Relaxed structures from a DFT study of AlAs (F-43m) with O on 3.12% of the As sites (6.8×10²⁰ cm⁻³); periodic array of neutral dopants, at the undoped r2SCAN lattice

They can include metastable forms, forms that only their symmetry keeps from distorting, and reference structures, such as a clean host or a free molecule. Many lattices were held, and may come from another functional.

A doped cell (32 Al, 31 As and 1 O atoms, net moment 0.8 μB), relaxed in r2SCAN on the undoped crystal's lattice:
64
Lattice="11.3574 0 0 0 11.3574 0 0 0 11.3574" pbc="T T T"
As 1.412 1.352 1.352
As 7.099 1.415 1.415
As 4.254 4.26 1.415
As 9.943 4.258 1.415
As 7.097 7.103 1.415
As 1.427 7.166 1.352
As 4.191 9.93 1.352
As 10.006 9.945 1.352
Al 0.005 2.81 2.81
Al 5.679 2.839 2.839
Al 2.834 5.708 2.81
Al 8.518 5.679 2.839
Al 0.002 8.52 2.827
Al 5.649 8.523 2.81
Al 2.838 11.356 2.827
Al 8.547 11.352 2.81
As 4.254 1.415 4.26
As 9.943 1.415 4.258
As 1.42 4.259 4.259
As 7.098 4.259 4.259
As 4.254 7.103 4.258
As 9.943 7.103 4.26
As 1.42 9.938 4.259
As 7.098 9.938 4.259
Al 2.834 2.81 5.708
Al 8.518 2.839 5.679
Al 0.005 5.708 5.708
Al 5.679 5.679 5.679
Al 2.838 8.52 5.691
Al 8.547 8.523 5.708
Al 0.002 11.356 5.691
Al 5.649 11.352 5.708
As 7.097 1.415 7.103
As 4.254 4.258 7.103
As 9.943 4.26 7.103
As 7.099 7.103 7.103
As 1.427 1.352 7.166
As 1.412 7.166 7.166
As 4.191 9.945 7.166
As 10.006 9.93 7.166
Al 0.002 2.827 8.52
Al 5.649 2.81 8.523
Al 2.838 5.691 8.52
Al 8.547 5.708 8.523
Al 5.666 8.52 8.52
Al 8.531 11.356 8.52
Al 0.197 8.715 8.715
Al 2.643 11.161 8.715
As 4.191 1.352 9.93
As 10.006 1.352 9.945
As 1.42 4.259 9.938
As 7.098 4.259 9.938
As 4.191 7.166 9.945
As 10.006 7.166 9.93
O 1.42 9.938 9.938
As 7.098 9.938 9.938
Al 2.643 8.715 11.161
Al 0.197 11.161 11.161
Al 2.838 2.827 11.356
Al 8.547 2.81 11.352
Al 0.002 5.691 11.356
Al 5.649 5.708 11.352
Al 8.531 8.52 11.356
Al 5.666 11.356 11.356

A doped cell (32 Al, 31 As and 1 O atoms, net moment 1 μB), relaxed in r2SCAN on the undoped crystal's lattice:
64
Lattice="11.3574 0 0 0 11.3574 0 0 0 11.3574" pbc="T T T"
Al 5.717 5.643 0.02
Al 2.904 8.455 0.062
As 1.408 1.31 1.296
As 10.048 9.951 1.297
As 7.096 1.403 1.398
As 4.269 4.232 1.427
As 9.956 4.262 1.398
As 7.127 7.09 1.428
As 1.447 7.062 1.456
As 4.297 9.912 1.456
Al 0.017 2.796 2.776
Al 5.688 2.813 2.848
Al 8.546 5.67 2.848
Al 0.02 8.527 2.813
Al 2.831 11.338 2.813
Al 8.562 11.342 2.777
Al 2.861 5.643 2.875
Al 5.716 8.498 2.875
As 9.93 1.429 4.224
As 4.238 1.402 4.255
As 1.408 4.236 4.281
As 7.098 4.261 4.257
As 4.269 7.09 4.286
As 9.956 7.12 4.255
As 1.419 9.939 4.259
As 7.122 9.951 4.281
Al 11.338 0.02 5.653
Al 2.838 2.817 5.7
Al 8.512 2.846 5.671
Al 0.017 5.74 5.721
Al 5.689 5.67 5.704
Al 2.84 8.519 5.696
Al 8.541 8.52 5.7
Al 5.618 11.342 5.721
As 1.388 1.406 7.111
As 7.065 1.429 7.088
As 4.238 4.262 7.115
As 9.929 4.293 7.088
As 7.096 7.12 7.115
As 9.952 9.969 7.111
As 1.407 7.221 7.208
As 4.137 9.951 7.208
Al 8.494 0.02 8.498
Al 5.618 2.797 8.532
Al 11.338 2.864 8.498
Al 2.831 5.704 8.537
Al 8.562 5.74 8.532
Al 5.654 8.527 8.537
Al 0.152 8.869 8.669
Al 2.488 11.206 8.67
O 1.012 10.347 9.533
As 4.138 1.31 9.923
As 9.951 1.407 9.906
As 7.122 4.237 9.923
As 1.419 4.258 9.936
As 10.048 7.221 9.923
As 7.1 9.939 9.936
As 4.297 7.061 9.964
Al 0.152 11.207 11.006
Al 0.019 5.704 11.348
Al 5.654 11.339 11.347
Al 2.841 2.822 11.356
Al 8.541 2.818 11.354
Al 8.537 8.519 11.356
